Simulation summary

According to r2SCAN, NpAu2Si2 (I4/mmm) has a computed band gap of 0.00 eV.
According to HSE06, TlBiXeO2 (Cmcm) has a computed band gap of 3.32 eV.
At the HSE06 level, La3ThO5N (Pm) shows a computed band gap of 3.90 eV.
At the HSE06 level, Li2ScGaO4 (I-4m2) shows a computed band gap of 5.54 eV.
According to r²SCAN+rVV10, Pr2Br3Cl3 (P-6) (remark: 4f levels left out) has a computed band gap of 4.23 eV.
According to an optimally tuned hybrid with spin-orbit coupling, SrCa2Bi2 (P-3m1) has a computed band gap of 1.34 eV.
According to DD-r²SCANH with spin-orbit coupling, BaCu2ThSe4 (Cm) has a computed band gap of 2.13 eV.
At the r²SCAN+rVV10 level, NO2Br (Pnma) shows a computed band gap of 2.53 eV.
According to r²SCAN+rVV10, CdAu2Se2 (C222) has a computed band gap of 0.15 eV.
At the r2SCAN level, CeRh3C (Pm-3m) shows a computed band gap of 0.00 eV. In experiments on CeRh3C (Pm-3m), the band gap is 0 eV (a metal, no gap).
According to r²SCANh, ilmenite-type NaNbO3 (R-3) has a computed band gap of 5.49 eV. In experiments on NaNbO3 (perovskite, Pbcm), the band gap is 3.3 eV.
According to DD-r²SCANH with spin-orbit coupling, lithium aluminum selenide (I-42d) has a computed band gap of 4.67 eV. Measurements on LiAlSe2 (Pna21) find a band gap of 3.6 eV (powder, optical band gap).
At the PBE level, YGe3 (Cmcm) shows a computed band gap of 0.00 eV.
According to HSE06, Cs2CaMgBi2 (Pccm) has a computed band gap of 1.42 eV.
According to HSE06, RbCaBi (P4/nmm) has a computed band gap of 1.41 eV.
At the r2SCAN level, KAgV2O6 (C2/c) shows a computed band gap of 2.26 eV.
At the HSE06 level, diborane (Cmce) shows a computed band gap of 5.79 eV.
At the r2SCAN level, silver perrhenate (I41/amd) shows a computed band gap of 3.07 eV.
At the HSE06 level, CsAcMgTe3 (Cmcm) shows a computed band gap of 2.80 eV.
At the HSE06 level, YScCl3 (C2/m) shows a computed band gap of 1.02 eV.
At the r²SCAN+rVV10 level, MgNb2N (P63/mmc) shows a computed band gap of 0.00 eV.
At the r2SCAN level, Na2Fe5O9 (P-3m1) shows a computed band gap of 0.00 eV.
At the r²SCANh level, BaSrS2 (R-3m) shows a computed band gap of 3.25 eV.
According to HSE06, SrHgO2 (R-3m) has a computed band gap of 4.03 eV.
At the r2SCAN level, NaLu2HF6 (C2/m) shows a computed band gap of 5.85 eV.
According to r2SCAN, CoTl8O (R-3m) has a computed band gap of 0.00 eV.
According to HSE06, YScSe3 (Pnma) has a computed band gap of 2.12 eV.
According to HSE06, TlAg2AuS2 (C2/m) has a computed band gap of 1.44 eV.
At the HSE06 level, La5C2I9 (Iba2) shows a computed band gap of 1.89 eV.
At the HSE06 level, Rb2TeO3 (P-3) shows a computed band gap of 4.77 eV.
According to DD-RSH-CAM with spin-orbit coupling, Ca2PbCl6 (P-62m) has a computed band gap of 5.28 eV.
At the r2SCAN level, Mn2Ni2GeSe (P-4m2) shows a computed band gap of 0.00 eV.